Crystal & Symmetry & System & measured & Functional & Result \\
\hline
36H-CSi & - & - & volume 10.33 Å³/atom (diffraction) & Vashishta (force field) & atomic volume 10.3 Å³ per atom \\
tetragonal Hf2LaNaO6 & P4/mmm, no. 123 & - & - & r2SCAN & atomic volume 13.5 Å³ per atom \\
Ca4TeSF4 & Cmmm & +2.4% uniaxial strain along [010], other dimensions held & - & HSE06 & calculated direct gap Eg,dir 3.555 eV; median optical transition energy E_med 6.699 eV \\
tetragonal CuLu2O4 & I4/mmm, no. 139 & - & - & MACE-MPA-0 (machine-learned potential) & C44 16.83 GPa; polycrystalline Poisson's ratio ν (Hill average) 0.346 \\